Simulation summary

Calculations on B2Ir5La2 in R-3m with r2SCAN meta-GGA yield a unscreened plasma energy of free electrons of 2.81 eV, a least unscreened plasma energy over polarisations of 2.53 eV, a lowest plasmon of 13.22 eV, a sunlight absorbed by an opaque piece of 43 %, a daylight through a 10 nm film of 21 % and a width of hyperbolic range of 0.00 eV.
Calculations on Ga6Rh7Zr4 in Im-3m with r2SCAN meta-GGA yield a unscreened plasma energy of free electrons of 3.08 eV, a lowest plasmon of 15.21 eV, a sunlight absorbed by an opaque piece of 44 %, a daylight through a 10 nm film of 14 % and a mean interband ε2 from 800 to 2500 nm of 27.
Calculations on CuZn in C2/m with r2SCAN meta-GGA yield a unscreened plasma energy of free electrons of 9.14 eV, a least unscreened plasma energy over polarisations of 8.95 eV, a lowest plasmon of 12.65 eV, a plasmonic quality −ε1/ε2 at 633 nm of 2.1, a sunlight absorbed by an opaque piece of 20 % and a daylight through a 10 nm film of 42 %.
Calculations on Ag5Sr6 in Immm with r2SCAN meta-GGA yield a unscreened plasma energy of free electrons of 3.47 eV, a least unscreened plasma energy over polarisations of 2.98 eV, a lowest plasmon of 7.28 eV, a plasmonic quality −ε1/ε2 at 633 nm of 0.64, a sunlight absorbed by an opaque piece of 37 % and a daylight through a 10 nm film of 53 %.
With r2SCAN meta-GGA, we obtain for CaNiSi2 in R-3m a unscreened plasma energy of free electrons of 4.83 eV, a least unscreened plasma energy over polarisations of 3.77 eV, a lowest plasmon of 15.68 eV, a sunlight absorbed by an opaque piece of 52 %, a daylight through a 10 nm film of 43 % and a width of hyperbolic range of 0.00 eV.
Calculations on Al3Ir2PdSc3 in P-62m with r2SCAN meta-GGA yield a unscreened plasma energy of free electrons of 4.09 eV, a least unscreened plasma energy over polarisations of 2.74 eV, a lowest plasmon of 15.08 eV, a plasmonic quality −ε1/ε2 at 633 nm of 0.01, a sunlight absorbed by an opaque piece of 39 % and a daylight through a 10 nm film of 22 %.
With r2SCAN meta-GGA, we obtain for As2KRhRu in I-4m2 a unscreened plasma energy of free electrons of 2.84 eV, a least unscreened plasma energy over polarisations of 1.21 eV, a lowest plasmon of 0.78 eV, a width of clear window above plasmon of 0.00 eV, a sunlight absorbed by an opaque piece of 60 % and a daylight through a 10 nm film of 28 %.
Calculations on AsBiGaSr2 in P21/m with r2SCAN+rVV10 yield a unscreened plasma energy of free electrons of 2.34 eV, a least unscreened plasma energy over polarisations of 0.68 eV, a lowest plasmon of 11.76 eV, a sunlight absorbed by an opaque piece of 64 %, a daylight through a 10 nm film of 47 % and a width of hyperbolic range of 0.24 eV.
With r2SCAN meta-GGA, we obtain for Ge2Ir2Nd in P4/nmm a unscreened plasma energy of free electrons of 3.96 eV, a least unscreened plasma energy over polarisations of 2.11 eV, a lowest plasmon of 18.29 eV, a sunlight absorbed by an opaque piece of 45 %, a daylight through a 10 nm film of 28 % and a width of hyperbolic range of 0.00 eV.
Calculations on Sr2MgAl3 in R-3m with r2SCAN meta-GGA yield a unscreened plasma energy of free electrons of 5.21 eV, a least unscreened plasma energy over polarisations of 4.30 eV, a lowest plasmon of 11.71 eV, a plasmonic quality −ε1/ε2 at 633 nm of 0.50, a sunlight absorbed by an opaque piece of 35 % and a daylight through a 10 nm film of 31 %.
Calculations on AgPt3Sc4 in R-3m with r2SCAN meta-GGA yield a unscreened plasma energy of free electrons of 4.83 eV, a least unscreened plasma energy over polarisations of 4.66 eV, a lowest plasmon of 12.31 eV, a plasmonic quality −ε1/ε2 at 633 nm of 0.77, a sunlight absorbed by an opaque piece of 37 % and a daylight through a 10 nm film of 56 %.
With r2SCAN meta-GGA, we obtain for AgZn8 in C2/m a unscreened plasma energy of free electrons of 7.24 eV, a least unscreened plasma energy over polarisations of 6.77 eV, a lowest plasmon of 11.96 eV, a plasmonic quality −ε1/ε2 at 633 nm of 0.46, a sunlight absorbed by an opaque piece of 24 % and a daylight through a 10 nm film of 9 %.
With r2SCAN meta-GGA, we obtain for Al2Ga2Sr in P4/nmm a unscreened plasma energy of free electrons of 4.32 eV, a least unscreened plasma energy over polarisations of 1.79 eV, a lowest plasmon of 12.99 eV, a sunlight absorbed by an opaque piece of 40 %, a daylight through a 10 nm film of 15 % and a width of hyperbolic range of 0.08 eV.
Calculations on BaIr4Ga6 in P-6m2 with r2SCAN meta-GGA yield a unscreened plasma energy of free electrons of 4.12 eV, a least unscreened plasma energy over polarisations of 3.12 eV, a lowest plasmon of 14.49 eV, a plasmonic quality −ε1/ε2 at 633 nm of 0.38, a sunlight absorbed by an opaque piece of 35 % and a daylight through a 10 nm film of 23 %.
Calculations on AuTi3Zn2 in P4/mmm with r2SCAN meta-GGA yield a unscreened plasma energy of free electrons of 4.54 eV, a least unscreened plasma energy over polarisations of 3.07 eV, a lowest plasmon of 13.69 eV, a plasmonic quality −ε1/ε2 at 633 nm of 0.03, a sunlight absorbed by an opaque piece of 43 % and a daylight through a 10 nm film of 27 %.
With r2SCAN meta-GGA, we obtain for CaCu3Ga5 in Cmcm a unscreened plasma energy of free electrons of 4.54 eV, a least unscreened plasma energy over polarisations of 4.06 eV, a lowest plasmon of 13.70 eV, a plasmonic quality −ε1/ε2 at 633 nm of 0.31, a sunlight absorbed by an opaque piece of 33 % and a daylight through a 10 nm film of 15 %.
Calculations on Ta4TiW in C2/m with r2SCAN meta-GGA yield a unscreened plasma energy of free electrons of 5.27 eV, a least unscreened plasma energy over polarisations of 5.00 eV, a lowest plasmon of 21.68 eV, a plasmonic quality −ε1/ε2 at 633 nm of 0.22, a sunlight absorbed by an opaque piece of 35 % and a daylight through a 10 nm film of 32 %.
Calculations on In5Ni2Y in Immm with r2SCAN meta-GGA yield a unscreened plasma energy of free electrons of 4.59 eV, a least unscreened plasma energy over polarisations of 4.15 eV, a lowest plasmon of 12.35 eV, a plasmonic quality −ε1/ε2 at 633 nm of 0.08, a sunlight absorbed by an opaque piece of 39 % and a daylight through a 10 nm film of 19 %.
With r2SCAN meta-GGA, we obtain for As4Cu3La2Pt in P-4m2 a unscreened plasma energy of free electrons of 4.08 eV, a least unscreened plasma energy over polarisations of 2.10 eV, a lowest plasmon of 14.94 eV, a sunlight absorbed by an opaque piece of 46 %, a daylight through a 10 nm film of 23 % and a width of hyperbolic range of 0.00 eV.
Calculations on TbNiC2 in Amm2 with r2SCAN meta-GGA yield a unscreened plasma energy of free electrons of 3.22 eV, a least unscreened plasma energy over polarisations of 2.00 eV, a lowest plasmon of 15.88 eV, an interband onset of 0.40 eV, a sunlight absorbed by an opaque piece of 58 % and a daylight through a 10 nm film of 35 %.
With r2SCAN meta-GGA, we obtain for OPdY3 in Cmcm a unscreened plasma energy of free electrons of 2.58 eV, a least unscreened plasma energy over polarisations of 1.54 eV, a lowest plasmon of 12.05 eV, a plasmonic quality −ε1/ε2 at 633 nm of 0.29, a sunlight absorbed by an opaque piece of 47 % and a daylight through a 10 nm film of 39 %.
Calculations on GdZnAl in P63/mmc with r2SCAN meta-GGA yield a unscreened plasma energy of free electrons of 4.55 eV, a least unscreened plasma energy over polarisations of 3.67 eV, a lowest plasmon of 13.86 eV, a sunlight absorbed by an opaque piece of 47 %, a daylight through a 10 nm film of 31 % and a width of hyperbolic range of 0.00 eV.
With r2SCAN meta-GGA, we obtain for BaCu4Sr in Immm a unscreened plasma energy of free electrons of 4.19 eV, a least unscreened plasma energy over polarisations of 3.52 eV, a lowest plasmon of 6.83 eV, a plasmonic quality −ε1/ε2 at 633 nm of 0.31, a sunlight absorbed by an opaque piece of 42 % and a daylight through a 10 nm film of 36 %.
Calculations on BaPd5Al2 in Immm with r2SCAN meta-GGA yield a unscreened plasma energy of free electrons of 4.20 eV, a least unscreened plasma energy over polarisations of 3.49 eV, a plasmonic quality −ε1/ε2 at 633 nm of 0.11, a sunlight absorbed by an opaque piece of 42 %, a daylight through a 10 nm film of 25 % and a width of hyperbolic range of 0.00 eV.
Calculations on BPd6Si2 in P-62m with r2SCAN meta-GGA yield a unscreened plasma energy of free electrons of 5.40 eV, a least unscreened plasma energy over polarisations of 5.03 eV, a lowest plasmon of 15.38 eV, a sunlight absorbed by an opaque piece of 45 %, a daylight through a 10 nm film of 25 % and a width of hyperbolic range of 0.00 eV.
With r2SCAN meta-GGA, we obtain for As3CSe4Y8 in R-3m a unscreened plasma energy of free electrons of 3.90 eV, a least unscreened plasma energy over polarisations of 3.62 eV, a lowest plasmon of 1.48 eV, a width of clear window above plasmon of 0.00 eV, a sunlight absorbed by an opaque piece of 63 % and a daylight through a 10 nm film of 60 %.
With r2SCAN meta-GGA, we obtain for Ti3AgC in Cmcm a unscreened plasma energy of free electrons of 2.88 eV, a least unscreened plasma energy over polarisations of 2.08 eV, a lowest plasmon of 13.80 eV, a plasmonic quality −ε1/ε2 at 633 nm of 0.06, a sunlight absorbed by an opaque piece of 46 % and a daylight through a 10 nm film of 31 %.
Calculations on PtSi3Y3 in C2/m with r2SCAN meta-GGA yield a unscreened plasma energy of free electrons of 2.44 eV, a least unscreened plasma energy over polarisations of 2.17 eV, a lowest plasmon of 15.34 eV, a sunlight absorbed by an opaque piece of 52 %, a daylight through a 10 nm film of 31 % and a width of hyperbolic range of 0.00 eV.
With r2SCAN meta-GGA, we obtain for In in P4132 a unscreened plasma energy of free electrons of 5.58 eV, a lowest plasmon of 10.97 eV, a plasmonic quality −ε1/ε2 at 633 nm of 2.4, a sunlight absorbed by an opaque piece of 10 %, a daylight through a 10 nm film of 14 % and a mean interband ε2 from 800 to 2500 nm of 105. Experiment gives In (I4/mmm) a plasma energy of 10.9 eV (unrestricted Drude plus two-Lorentz fit).
With r2SCAN meta-GGA, we obtain for GePd2Pt8 in C2/m a unscreened plasma energy of free electrons of 3.44 eV, a least unscreened plasma energy over polarisations of 3.24 eV, a plasmonic quality −ε1/ε2 at 633 nm of 0.62, a sunlight absorbed by an opaque piece of 27 %, a daylight through a 10 nm film of 17 % and a width of hyperbolic range of 0.00 eV.
Calculations on HfNiZr in Cm with r2SCAN meta-GGA yield a unscreened plasma energy of free electrons of 2.96 eV, a least unscreened plasma energy over polarisations of 2.40 eV, a lowest plasmon of 15.48 eV, a plasmonic quality −ε1/ε2 at 633 nm of 0.11, a sunlight absorbed by an opaque piece of 40 % and a daylight through a 10 nm film of 21 %.
With r2SCAN meta-GGA, we obtain for Ga2IrZr2 in P4/mbm a unscreened plasma energy of free electrons of 3.13 eV, a least unscreened plasma energy over polarisations of 2.56 eV, a lowest plasmon of 16.40 eV, a sunlight absorbed by an opaque piece of 48 %, a daylight through a 10 nm film of 22 % and a width of hyperbolic range of 0.00 eV.